Simulation summary

Calculations on Pr2Zn7Al intermetallic (P-4m2) with DFT-PBEsol yield a shear elastic modulus of 41 GPa and an E-modulus of 106 GPa.
With hybrid DFT (HSE06), we obtain for yavapaiite-type BaGe(PO4)2 a total magnetic moment per atom of 0.0 Bohr magnetons per atom.
With DFT (r2SCAN), we obtain for Ba2GeP2 (P21/c) a volume of 30 Å^3/atom.
With DFT (r2SCAN), we obtain for Nb5W3 (R-3m) a shear elastic modulus of 59 GPa and an E-modulus of 163 GPa.
With a fit to the RPA's screening (on r²SCAN's bands), we obtain for KSi3As3 (Pbam) a range-separation parameter of 1.15 Å⁻¹.
Calculations on the (101) In4Sb3Se surface (I4/mmm) with r²SCAN+rVV10 yield a γ_surf of 0.6 J/m2.
With Boltzmann equation in the hybrid HSE06, we obtain for MgZn3S4 (P-43m) a relative coherence contribution to the lattice thermal conductivity at 300 K (BTE, HSE06) of 1.26 %, a highest-to-lowest directional ratio of lattice thermal conductivity κl at 300 K obtained by solving the BTE with HSE06 of 1.00, a HSE06 lattice thermal conductivity along the least conductive direction at 300 K of 18.6 W/mK, a mean ratio of phonon linewidth to phonon frequency at 300 K from the Boltzmann equation with HSE06 force constants of 1.27 % and an average lattice thermal conductivity at 300 K from the Boltzmann transport equation (HSE06) of 18.59 W/mK.
With DFT (r2SCAN), we obtain for Zr3GaC (zirconium gallium carbide) (Pm-3m) a ρ of 6.48 g/cm³, a formation energy with respect to competing phases of 160 meV per atom, a cohesive energy Ec of 6.13 eV per atom and a DOS at EF of 0.42 per eV per atom.
Calculations on GaAlSb2 (P-4m2) with r²SCAN+rVV10 yield a computed Eg^dir of 0.89 eV.
With DFT (r2SCAN), we obtain for Na2ZnSnO4 (P2/m) a computed Eg of 2.3 eV.
In the lab, Pt3Te4 (R-3m) shows a band gap of 0 eV (trigonal layered mitrofanovite, metallic, no gap). With optB86b-vdW, we obtain for mitrofanovite Pt3Te4 (R-3m) a computed Eg of 0.0 eV.
Calculations on BeCdSn2As4 (beryllium cadmium tin arsenide) (I-42m) with Boltzmann equation in r²SCAN+rVV10 yield a r2SCAN BTE coherent share of κ_lat at 300 K of 0.51 %, a lattice thermal conductivity anisotropy κ_max/κ_min at 300 K (dispersion-corrected r2SCAN) of 1.29, a lattice thermal conductivity along the least conductive direction at 300 K (dispersion-corrected r2SCAN) of 11.64 W/mK, a mean relative phonon linewidth at 300 K (dispersion-corrected r2SCAN) of 0.5 % and an average κL at 300 K (BTE, r2SCAN) of 13.86 W/mK.